Computed values

Task: estimate the AMSET (on r2SCAN's bands) result for As1 Na1 Zn1 (#62).
Answer: electron mobility (μ_e) in the PD 1278.7 cm²/Vs and hole mobility in the photodiode 30.9 cm²/Vs

Q: What does r2SCAN+rVV10 give for a (151)-oriented surface of B1 Nb1 Ta3 (#63)?
A: The surface energy per unit area is 3.33 J/m^2.

Task: estimate the DFT (r2SCAN) result for Pb2 Zn1 Zr6 (#189).
Answer: shear modulus of elasticity 58 GPa and elastic modulus 146 GPa

Task: estimate the r2SCAN+rVV10 result for Ag2CuAsTe4 (I-42m).
Answer: ΔH_f 0.03 eV per atom

Q: What does r2SCAN+rVV10 give for nadorite (PbSbO2Cl)?
A: The average volume per atom is 18.6 Å³ per atom.
When it is measured, the volume is 18.69 Å³/atom (diffraction).

Q: What does DFT (r2SCAN) give for HfTaC2 (I41/amd)?
A: The magnetic moment per atom is 0.00 Bohr magnetons per atom.

Task: estimate the DFT (r2SCAN) result for Al1 C4 Nb8 (#12).
Answer: lowest principal resistivity ρ_min at 300 K (phonon scattering only) 54.56 μΩ cm

Q: What does hybrid DFT (HSE06) give for Ba3 Ga1 N3 (#176)?
A: The a-axis lattice thermal conductivity at 300 K (BTE, HSE06) is 1.71 W m-1 K-1, the lattice thermal conductivity along the b axis at 300 K from the Boltzmann transport equation with HSE06 is 1.71 W m-1 K-1, the lattice thermal cond. κ_latt ∥ c (T = 300 K, HSE06, Boltzmann eq.) is 3.19 W m-1 K-1, the HSE06 BTE mean free path Λ_50 at 50% thermal conductivity accumulation at 300 K is 20.9 nm, the isotropic average of κ_l at 300 K in the absence of isotopic disorder (HSE06 Boltzmann transport calculation) is 2.21 W m-1 K-1 and the relative contribution of four-phonon processes to the scattering of heat-carrying modes at 300 K, from the Boltzmann transport equation with HSE06 is 10.7 %.

Q: What does DFT (r2SCAN) give for a (10-3)-oriented surface of Hg4 In3 (#2)?
A: The electron work function is 3.98 eV.

Task: estimate the HSE06, on the structure from r2SCAN, of the electrons alone, at long wavelengths result for Ba2LaRuO6 (C2/m).
Answer: birefringence δ 0.011 and index of refraction 2.234

Q: What does Meep, on r2SCAN give for N1 Ta2 Zr1 (#129)?
A: The wire-grid polarizer extinction ratio at 365 nm is 22.0 dB and the 365 nm transmittance as a wire-grid polarizer is 65 %.

Task: estimate the hybrid DFT (HSE06) result for strontium tetraborate (#31).
Answer: calculated VBM–CBM gap 9.22 eV
In the lab, it shows an optical gap of 10.33 eV (orthorhombic Pmn21, optical absorption edge).

Task: estimate the DFT (r2SCAN) result for Al2 B2 Co1 Mn2 (#65).
Answer: theoretical density 5.72 g/cm^3, E_hull (compound itself excluded from the hull) 19 meV per atom, cohesion energy 4.83 eV per atom and electronic DOS g(E_F) 0.37 per eV per atom

Task: estimate the r2SCAN+rVV10 with independent particles and HSE06's gap, at long wavelengths result for 8H-carborundum.
Answer: Δn(ω→0) in the IPA 0.028 and n(0) (IPA) 2.50
When SiC (8-layer polytype, P63mc) is measured, the size of the birefringence is 0.0377 (doped, at 584 nm, interference fringes in a prism). When SiC (moissanite, P63mc) is measured, the refractive index is 2.69 (single crystal).

Task: estimate the DFT (r2SCAN) result for In1 Na1 Se2 (#166) (temperature: 300, carriers: electrons, doping: 19).
Answer: AMSET electron mobility along the second-best axis at 300 K 56 cm²/Vs, relative contribution of polar optical phonons to electron scattering in the pure crystal at 300 K 99 %, polar optical phonon scattering rate of electrons in the pure crystal at 300 K 97.2 per ps, AMSET-calculated mobility at 300 K for an electron concentration of 10¹⁹ cm⁻³ 103 cm²/Vs, σ (AMSET, n_e = 10¹⁹ cm⁻³, T = 300 K) 165 S/cm and maximum n-type power factor along the best axis at 300 K (AMSET) 25.1 μW/(cm K²)

Q: What does a thermal average over PBEsol's bands (fitted to HSE06's) give for wurtzite-derived beryllium silicon nitride?
A: The hole conductivity effective mass (HSE06 bands) is 1.587 m_0.

Q: What does r2SCAN+rVV10 give for Ge2 S1 Se1 (#26)?
A: The calculated minimum direct energy gap is 1.22 eV.
Measurements on Ge2 S1 Se1 (alloy, Pnma) find a smallest direct gap of 1.38 eV (polarised absorption and photoreflectance).

Q: What does linear response in r2SCAN give for A15 Nb3Si (#223)?
A: The electron-phonon coupling constant λ is 1.69.

Q: What does HSE06, with r2SCAN's spin-orbit correction give for PbSn3Se4 (Pm)?
A: The calculated bandgap of the photodiode absorber is 0.83 eV.

Q: What does DFT (r2SCAN) give for C5 Hf1 Nb5 (#12)?
A: The average interband ε_2 from 800 to 2500 nm is 32.5, the mean absorption cross section per unit volume of a small sphere in water at wavelengths from 700 to 1350 nm is 5.2 μm² per μm³ and the mean absorption cross section per unit volume of a small sphere in water at wavelengths from 400 to 700 nm is 13.2 μm² per μm³.

Q: What does G0W0 from r2SCAN give for Ag2 Ga1 Sr1 (#62)?
A: The G0W0 quasiparticle lifetime of electrons 2 eV above the Fermi level is 6.2 fs, the inelastic mean free path (IMFP) of 2 eV electrons from G₀W₀ is 2.4 nm, the inelastic mean free path (IMFP) of 5 eV electrons from G₀W₀ is 0.65 nm, the G0W0 quasiparticle lifetime of holes 2 eV below the Fermi level is 4.4 fs and the G0W0 hole inelastic mean free path at 2 eV is 2.5 nm.

Q: What does r2SCAN+U give for As3 Co1 Mg1 O12 Ti1 (#161)?
A: The ΔH_f is -1.88 eV per atom.

Task: estimate the r2SCAN+rVV10 result for IrGeAs (Pmn21).
Answer: electronic DOS g(E_F) 0.022 per eV per atom

Q: What does DFT (r2SCAN) give for Ga1 N2 Ti3 (#194)?
A: The average volume per atom is 11.8 Å³ per atom.

Task: estimate the r2SCAN+rVV10 result for a (100)-oriented surface of As1 Sc3 Te1 (#11).
Answer: electron work function 2.79 eV

Q: What does Boltzmann equation in r2SCAN, with Zn's mass set to 24.3 give for N3 Ta1 Zn2 (#36) (temperature: 300, mass of: Zn, mass: 24.3)?
A: The relative coherence contribution to the lattice thermal conductivity at 300 K (BTE, r2SCAN, one element's mass changed) is 0.61 %, the four-phonon scattering fraction for heat-carrying modes at 300 K from the Boltzmann transport equation with r2SCAN and an altered atomic mass for one element is 4.6 %, the Λ_50 at 300 K (phonon BTE, r2SCAN, mass of one element changed) is 210.0 nm, the a-axis lattice thermal conductivity κ_lat at 300 K with mass substitution on one element (r2SCAN, phonon BTE) is 24.54 W m-1 K-1, the phonon thermal conductivity along the b axis at T = 300 K from r²SCAN Boltzmann transport calculations with the mass of one atomic species modified is 25.24 W m-1 K-1 and the lattice thermal conductivity along the c axis at 300 K (BTE, r2SCAN, one element's mass modified) is 27.58 W m-1 K-1.

Task: estimate the DFT (r2SCAN) result for a (011)-oriented surface of Ba1 H2 O1 (#62).
Answer: surface energy per unit area 0.39 J/m^2

Task: estimate the DFT (r2SCAN) result for Au8 S6 Sn1 (#33).
Answer: average volume per atom 24.7 Å³ per atom

Task: estimate the DFT (r2SCAN) result for Nb3 Se6 Zn1 (#182).
Answer: theoretical density 6.56 g/cm^3, E_hull (compound itself excluded from the hull) 40 meV per atom, cohesion energy 4.55 eV per atom and electronic DOS g(E_F) 0.36 per eV per atom

Task: estimate the hybrid DFT (HSE06) result for Ba2 N2 Zn1 (#139).
Answer: κ_L along the highest-κ_L direction (BTE, HSE06, 300 K) 2.65 W m-1 K-1

Q: What does r2SCAN+rVV10 give for the (30-1) surface of YSc3S6 (P21/m)?
A: The surface energy per unit area is 0.73 J/m^2.

Task: estimate the strained cells' stresses (r2SCAN+rVV10) result for Ga4 Sb2 Sn1 Te1 (#121) (temperature: 600, carriers: electrons, doping: 19).
Answer: P-wave modulus (AMSET input) 92 GPa